Simulation summary

PBEsol run on orthorhombic Cu₃Ge, biaxial ε∥ = +2%, (001) plane finished: computed electronic band gap = 0.00 eV
r2SCAN+rVV10 run on orthorhombic RhGe in Pnma finished: computed electronic band gap = 0.00 eV [observed: band gap = 0 eV (a metal, no gap)]
SCAN+rVV10 run on tetragonal Ti₄CoCu in P4/mmm, biaxial ε∥ = -1%, (110) plane finished: computed electronic band gap = 0.00 eV
PBEsol+DMFT run on tetragonal Co₄Ni₄N in I4/mmm, +1.2% strain applied along the [001] axis finished: computed electronic band gap = 0.00 eV
PBEsol run on FeMn3Pd3 in P1 finished: computed electronic band gap = 0.00 eV
DD-RSH-CAM run on tetragonal Sr₂Sc₂O₅ in P4/mmm, -3% strain applied along the [100] axis finished: computed electronic band gap = 4.92 eV
LDA run on Sn4S3Se in Amm2, on the lattice of Pb4S3Se finished: computed electronic band gap = 0.62 eV [observed: SnS0.75Se0.25 (alloy, orthorhombic, Pnma): smallest direct gap = 1.2 eV (film, UV-Vis transmission)]
HSE06 run on monoclinic ReAu₃Cu in C2/c, using the MnAu₃Cu cell parameters finished: computed electronic band gap = 0.00 eV
HSE06@PBE run on monoclinic ordered MoTe₁.₇₅Se₀.₂₅ in Cm, biaxial ε∥ = -2.4%, (100) plane finished: computed electronic band gap = 1.06 eV
r2SCANh run on monoclinic BaTa₂S₆ in C2/m finished: computed electronic band gap = 2.05 eV
WC run on orthorhombic NbWCoCu in Pmm2, using the NbWIrCu cell parameters finished: computed electronic band gap = 0.00 eV
PBEsol run on tetragonal Ba₂CdH₆ in I4/mmm finished: computed electronic band gap = 1.06 eV
r2SCAN+D3(BJ) run on tetragonal NOClF₄ in I4cm, P = 0.5 GPa finished: computed electronic band gap = 2.32 eV
HSE06 run on orthorhombic Pb₂Al₂O₅ in Immm finished: computed electronic band gap = 3.06 eV
MGGAC run on hexagonal ordered Hf₀.₅Zr₀.₅CuGa in P6̄m2, P6̄m2 atomic arrangement with 75% mixed pairs finished: computed electronic band gap = 0.00 eV
r2SCAN run on trigonal Co₂AgCu₂In in P3m1 finished: computed electronic band gap = 0.00 eV